DFT results

[EAM (force field)] NiPdPtFe (I-4m2) (remark: without LO-TO splitting): highest phonon wavenumber at q = 0 (without LO–TO splitting) = 255 1/cm
[DFT-r2SCAN] FePd3Cu (Cmcm), (001) surface, 5.8 Å film (remark: doubtful: it includes the strain energy of another functional's geometry): surface energy γ = 1.80 J m-2
[DFT-PBEsol] Pt2NiAl4 (R-3m), (10-10) surface, 6.0 Å film: surface energy γ = 1.84 J m-2
[DFT-HSE06] In3PAsSb (Pm), point defect Si_As (site 1 of 2), 1 of 4 replaced: theoretical energy separation between the highest filled and lowest empty states = 0.000 eV
[MS2] Y3MnAl3SiGe (P-6): magnetic moment = 0.24 μB per atom
[DFT-r2SCAN] (111) Tl3Ho surface (Pm-3m), 5.4 Å slab: magnetic moment = 0.89 μB per atom
[WC] (10-10) Zr2N surface (P-3m1), 5.6 Å slab (remark: doubtful: it includes the strain energy of another functional's geometry): surface energy γ = 2.38 J m-2
[DFT-PBEsol] HfAgCu (P4/mmm): bulk modulus K = 143 GPa
[DFT-r2SCAN] silver aluminium sulfide (P3m1), point defect Ta_Ag, 1 of 9 replaced: net spin magnetization integrated over the cell = 3.933 Bohr magnetons, largest local spin magnetic moment μ_spin = 1.504 Bohr magnetons
[DFT-HSE06] ZnHfN2 (P3m1), (11-20) surface, 6.5 Å film: CBM depth below vacuum = 1.87 eV
[DFT-HSE06] (010) Zn3Mg3S5Se surface (Cm), 17.7 Å slab: CBM depth below vacuum = 3.06 eV
[DFT-r2SCAN] TlKTe5 (Cm), point defect Pb_Tl, 1 of 4 replaced: ΔE_sub = 0.06 eV
[r2SCAN+SOC] Ir3RhIn4 (I4/mmm): D(E) averaged from about 0.4 eV below to about 0.4 eV above EF = 0.444 states/eV per atom
[DFT-PBEsol] GdCa2O3 (C2/m), point defect Ta_Ca, 1 of 8 replaced: lattice parameter a = 5.813 Å, lattice parameter b = 3.356 Å, lattice constant c = 8.178 Å, ⟨dNN⟩ (dopant site, 6-fold coordination) = 2.258 Å, ΔV/V (per-atom volumes) = -2.954 %
[r2SCAN+D3(BJ)] calcium carbonate (P-1), neutral point defect C_i, 30-site supercell, all Δμ = 0 relative to the elemental phases: E_form = 4.12 eV
[DFT-PBEsol] Ga2PAs (P1), neutral point defect As_P (site 2 of 4), 32-site supercell, all Δμ = 0 relative to the elemental phases: E_form = 0.19 eV
[DFT-HSE06] Cu4TlS3 (P4/mmm), neutral S vacancy (8-fold site), 32-atom cell: D(E) averaged from about 0.4 eV below to about 0.4 eV above EF = 0.401 states/eV per atom
[DFT-PBEsol] (001) Ni4Nb surface (Imma), 6.1 Å slab: surface energy γ = 2.60 J m-2
[DFT (LDA)] MgBaN4 (C2): D(E) averaged from about 0.4 eV below to about 0.4 eV above EF = 0.534 states/eV per atom
[DFT (LDA)] rhombohedral BTO: theoretical maximum gap around the Fermi energy = 2.390 eV, theoretical energy separation between the highest filled and lowest empty states = 2.390 eV [experiment: BaTiO3 (P4mm): band gap = 3.2 eV]
[DFT-PBEsol] Hg2SeTe (P-4m2), point defect Sb_Se, 1 of 8 replaced: ΔE_sub = 0.97 eV
[WC] Rh2Co3 (I4/mmm): magnetic moment = 1.04 μB per atom
[HSE12s] (10-10) LaLi3As2 surface (P-3m1), 14.9 Å slab: theoretical bandgap energy = 0.81 eV
[mBEEF] (100) Zn2Au4Ce surface (I4/mmm), 6.9 Å slab: theoretical bandgap energy = 0.00 eV